Simulation summary

Q: What does a calculation of effective masses (r²SCAN on HSE06's structure, without spin-orbit coupling) give for orthorhombic BeGeN2 (space group Cmmm, no. 65)?
A: The mean hole effective mass mh* is 0.89 m₀, the conduction-band density of states effective mass is 0.32 m₀, the effective electron mass mn* in the direction of lowest mass is 0.26 m₀, the electron effective mass in the heaviest direction is 0.44 m₀, the CB to CB+1 separation ΔE at the CBM k-point is 1.68 eV and the m*_DOS,h is 1.66 m₀.

Q: What does DFT-r2SCAN give for orthorhombic CdO4S (space group Cmcm, no. 63)?
A: The optical dielectric constant is 2.81.

Q: What does r²SCAN, at 300 K with vibrations give for monoclinic InNa3P2 (space group P21/c, no. 14)?
A: The equilibrium volume at 300 K (r2SCAN + phonons) is 22.45 Å³/atom.
As measured, it has a volume of 22.15 Å³/atom (diffraction).

Task: estimate the DFT-r2SCAN result for tetragonal IrLi3Pd2 (space group P4/mmm, no. 123).
Answer: calculated density 8.61 g/cc

Task: estimate the r²SCAN+rVV10 result for Rb4Au3Br (space group Im-3m).
Answer: calculated density 6.33 g/cc, energy above the convex hull of competing phases 25 meV per atom and crystal binding energy relative to isolated atoms 2.70 eV per atom

Task: estimate the DFT-r2SCAN result for orthorhombic Cd2Hg (space group Cmmm, no. 65).
Answer: V/N 23.0 Å³/atom

Task: estimate the DFT-HSE06 result for monoclinic Br2ClGeTl (space group Cm, no. 8).
Answer: computed minimum direct energy gap 1.37 eV

Task: estimate the r²SCAN+D4 result for monoclinic F7Hg2Sb (space group C2/m, no. 12).
Answer: net magnetization 0.00 Bohr magnetons per atom